Formula; Space group; Case; expt.; Method; Result
monoclinic Zr5S2; C2/c; -; -; r2SCAN; bulk modulus B0 125 GPa
Ag3AsS4; Pmn21; -; -; AMSET (on r²SCAN's bands); "μn in the cell 171.0 cm² V⁻¹ s⁻¹; μp in the cell 7.3 cm² V⁻¹ s⁻¹"
monoclinic gallium(III) telluride; Cc; -; -; r²SCAN+rVV10; calculated smallest direct gap 1.10 eV
monoclinic Th4AlAs3; P2/c; -; -; r²SCAN+rVV10; magnetic moment per atom 0.0 μ_B/atom
monoclinic CdAsP; C2; -; -; G0W0 with spin-orbit coupling; calculated band gap Eg 1.2 eV
orthorhombic ZrBe; Cmcm; -; -; r2SCAN; formation energy from the elements -0.1 eV atom⁻¹
cubic Laves phase SrIr2; -; -; bulk modulus 148.7 GPa (cubic Laves phase C15 (MgCu2 type)); r2SCAN; bulk modulus B0 160 GPa
Ag2CdSiO4; I-4; -; -; r²SCAN+rVV10; mean atomic volume 13 Å^3/atom
orthorhombic BaNiH4; Cmcm; (111) facet, spin polarization neglected; -; r2SCAN; surface energy per unit area 0.4 J m-2
tetragonal Cs2CaBr4; I4/mmm; -; -; HSE06; calculated band gap Eg 5.6 eV
orthorhombic CaAg; Cmcm; -; -; r2SCAN; bulk modulus B0 38 GPa
rhombohedral CaPbTe2; R-3m; -; -; AFQMC on cohesion (with the RPA's size correction); "cohesive energy from auxiliary-field quantum Monte Carlo 3.632 eV atom⁻¹; correlation fraction of the cohesive energy (E_coh^corr/E_coh) 43 %"
tetragonal BeCdSi2As4; I-4; -; -; r2SCAN; mean atomic volume 21 Å^3/atom
monoclinic MnFeGe2; P2_1; (100) facet; -; r2SCAN; work function Φ 4.5 eV
trigonal Y2Pd12Ge7; P-3; -; -; PBEsol+DMFT at 600 K with a fixed double counting, paramagnetic; "DMFT-calculated electronic gap of the paramagnet 0.0 eV; mass enhancement m*/m from DFT+DMFT 1.02; γ_DMFT per f.u. 14.1 mJ/(mol K²); maximum instantaneous local moment along a single axis (DMFT) 0.75 μB; maximum persistent local moment μ_loc (one Cartesian component, paramagnetic DMFT) 0.02 μB"
tetragonal Zr4IrGa; P4/mcc; -; -; r2SCAN; "calculated density 8.46 g cm⁻³; energy relative to competing phases 42 meV atom⁻¹; E_coh 6.06 eV atom⁻¹; N(EF) 1.09 per eV per atom"
La2Al17; R-3m; -; -; r2SCAN; calculated band gap Eg 0.0 eV
tetragonal ZrCo2Si2; I4/mmm; -; -; revTPSS; bulk modulus B0 206 GPa
trigonal SiH; P-3m1; -; -; the RPA on formation and cohesion (on r²SCAN's orbitals); "cohesive energy E_coh from ACFDT-RPA 3.34 eV atom⁻¹; RPA-calculated E_form 0.06 eV atom⁻¹"
RbTi3Bi5; P6/mmm; no spin; -; r²SCAN+rVV10; mean atomic volume 30 Å^3/atom
trigonal CuMn2O6; P-31m; -; -; r²SCAN+U; magnetic moment per atom 0.3 μ_B/atom
tetragonal Cd2MnTe3; I-4m2; -; -; r²SCAN+rVV10; formation energy from the elements -0.5 eV atom⁻¹
monoclinic Cu2ZnSiSe3S; Cm; -; -; r2SCAN; formation energy from the elements -0.5 eV atom⁻¹
HfTaRe; Imma; -; -; r2SCAN; mean atomic volume 18 Å^3/atom
rhombohedral ordered GeSe0.8S0.2; R3m; -; -; HSE06; calculated band gap Eg 0.6 eV
monoclinic zinc molybdate; -; -; -; G0W0 from r²SCAN, before the exciton; calculated Eg (G0W0, no excitonic correction) 3.64 eV
La2Ni; Pnma; -; -; derived from VASP (r²SCAN) and from the RPA on formation and cohesion (on r²SCAN's orbitals); shift in formation energy E_f on going from DFT to RPA 0.091 eV atom⁻¹
Nb3Cr3C; Fd-3m; -; -; PBEsol+DMFT at 600 K with a fixed double counting, paramagnetic; "DMFT-calculated electronic gap of the paramagnet 0.0 eV; mass enhancement m*/m from DFT+DMFT 1.19; γ_DMFT per f.u. 4.6 mJ/(mol K²); maximum instantaneous local moment along a single axis (DMFT) 2.06 μB; maximum persistent local moment μ_loc (one Cartesian component, paramagnetic DMFT) 0.23 μB"
monoclinic BaMgFe4O7; Cc; -; -; r²SCAN+U; calculated smallest direct gap 1.75 eV
hexagonal CaB2C6; P6/mmm; -; -; HSE06; calculated band gap Eg 0.0 eV
KAuF4; I4/mcm; -; -; G0W0 for the filled bands (from r²SCAN, with r²SCAN's spin-orbit coupling); "calculated Eg^G₀W₀ 6.82 eV; QP bandgap minus upper VB width (one-shot GW) 1.26 eV; upper VB width Wv (G0W0) 5.55 eV; QP bandgap minus outer core band depth from the valence band edge (one-shot GW) -4.49 eV; E_VBM − E_core for the outermost core band (G0W0) 11.31 eV; width of the state-free energy window above the outer core band 5.75 eV"
Zr2ReIn; Fm-3m; (110) surface; -; r2SCAN; surface energy per unit area 1.5 J m-2